DFT results

rhenium cobalt nitride Re$_7$CoN$_2$ in C2/m, no. 12 by r2SCAN (remark: the magnetic order is undecided) => maximum on-site magnetic moment 1.84 Bohr magnetons, magnetic polarization J 0.00 T, unsigned degree of spin polarisation at E$_F$ 0.0 %, ferromagnetic stabilization energy relative to the lowest competing magnetic order -1 meV per magnetic atom
CoSbO$_4$ in P$\bar{4}$2$_1$m, no. 113 by r²SCAN+U => average volume per atom 10.8 Å³/atom
intermetallic CsPrBi$_2$ in R$\bar{3}$m, no. 166 by PBE => E$_f$ -0.41 eV per atom
chalcopyrite ZnSnP2 in I-42d by the RPA on formation and cohesion (on PBEsol's orbitals) (remark: from white Sn) => formation energy in the random phase approximation -0.27 eV per atom [measured: formation enthalpy = -86.6 kJ/mol]
lithium vanadium oxide Li$_5$V$_3$O$_8$ in C2, no. 5 by r2SCAN => average volume per atom 8.4 Å³/atom
cesium barium europium telluride Cs$_4$BaEuTe$_4$ in I222, no. 23 by PBE => theoretical smallest direct gap 0.35 eV
Fe$_4$Co$_2$BP$_2$ in Amm2, no. 38 by r2SCAN => D$_{calc}$ 7.43 g/cm^3, energy above the convex hull of competing phases 67 meV atom⁻¹, cohesive energy per atom 4.87 eV per atom, DOS at E$_F$ 0.40 per eV per atom
NbRuPd2 in P4/mmm by r2SCAN => theoretical E$_{gap}$ 0.00 eV
AlOCl in Pmmn, no. 59 by HSE06 => theoretical E$_{gap}$ 7.42 eV
Pd2Si in P-62m by PBE => average volume per atom 14.4 Å³/atom [measured: volume = 13.94 Å³/atom (diffraction)]
barium aluminum silicide Ba$_2$Al$_3$Si in Pmm2, no. 25 by r2SCAN => D$_{calc}$ 3.56 g/cm^3, energy above the convex hull of competing phases 15 meV atom⁻¹, cohesive energy per atom 3.62 eV per atom, DOS at E$_F$ 0.52 per eV per atom
niobium molybdenum iron boride NbMoFeB$_2$ in Cmmm, no. 65 by r2SCAN => average volume per atom 10.9 Å³/atom
Cu2TcO3 in C2/m by r²SCAN+rVV10 => average volume per atom 11.9 Å³/atom
NaLi2AsO4 in I-42m by r2SCAN => magnetic moment per atom 0.00 μ_B/atom
Sc4B5C3 in Pmm2 by PBE => B$_0$ 217 GPa
cesium sodium gallium phosphide Cs$_2$NaGaP$_2$ in Ibam, no. 72 by HSEsol => theoretical smallest direct gap 2.15 eV, D$_{calc}$ 4.09 g/cm^3 [measured: Cs2NaGaP2 (phase not stated): density = 4.01 g/cm³ (orthorhombic, X-ray density)]
rubidium nickel gold sulfide RbNiAuS$_2$ in C2/m, no. 12 by r²SCAN+rVV10 => D$_{calc}$ 5.77 g/cm^3, energy above the convex hull of competing phases 37 meV atom⁻¹, cohesive energy per atom 3.83 eV per atom
thallium beryllium fluoride TlBeF$_3$ in Pnma, no. 62 by PBE => magnetic moment per atom 0.00 μ_B/atom
Sn2GeN4 in Fd-3m by r2SCAN => D$_{calc}$ 7.22 g/cm^3, energy above the convex hull of competing phases 171 meV atom⁻¹, cohesive energy per atom 4.11 eV per atom
lanthanum aluminum germanide LaAl$_2$Ge$_2$ in I4/mmm, no. 139 by r2SCAN => D$_{calc}$ 5.45 g/cm^3, cohesive energy per atom 4.22 eV per atom, DOS at E$_F$ 0.37 per eV per atom
gadolinium thallium carbide Gd$_7$Tl$_3$C$_2$ in Cmmm, no. 65 by r2SCAN => D$_{calc}$ 9.65 g/cm^3, energy above the convex hull of competing phases 17 meV atom⁻¹, cohesive energy per atom 4.61 eV per atom, DOS at E$_F$ 0.32 per eV per atom
thorium chloride ThCl$_3$ in P6$_3$/mmc, no. 194 by r²SCAN+rVV10 => E$_f$ -2.22 eV per atom
SbBr$_2$F in P2$_1$, no. 4 by r²SCAN+D4 => average volume per atom 28.6 Å³/atom
potassium cobalt oxide K$_2$Co$_2$O$_5$ in R32, no. 155 by r²SCAN+U => D$_{calc}$ 2.73 g/cm^3
lutetium nickel phosphide LuNiP in Pnma, no. 62 by r2SCAN => B$_0$ 145 GPa
L21 LaAg$_2$In by PBE => D$_{calc}$ 8.17 g/cm^3, cohesive energy per atom 3.27 eV per atom, DOS at E$_F$ 0.40 per eV per atom
Ba(PF6)2 in P-1 by r²SCAN+rVV10 => theoretical smallest direct gap 8.71 eV
cobalt niobium germanide Co$_2$NbGe in Fm$\bar{3}$m, no. 225 by r2SCAN => E$_f$ -0.20 eV per atom
HfTiGe in I4/mmm by r2SCAN => magnetic moment per atom 0.00 μ_B/atom
EuSeO$_4$ in I4$_1$/a, no. 88 by r2SCAN (remark: the magnetic order is undecided) => magnetic moment per atom 1.17 μ_B/atom
intermetallic Pt$_3$Ga in I4/mcm, no. 140 by PBE => magnetic moment per atom 0.00 μ_B/atom
Rb2PtSe2 in Immm by r²SCAN+rVV10 => D$_{calc}$ 6.06 g/cm^3, energy above the convex hull of competing phases -93 meV atom⁻¹, cohesive energy per atom 3.69 eV per atom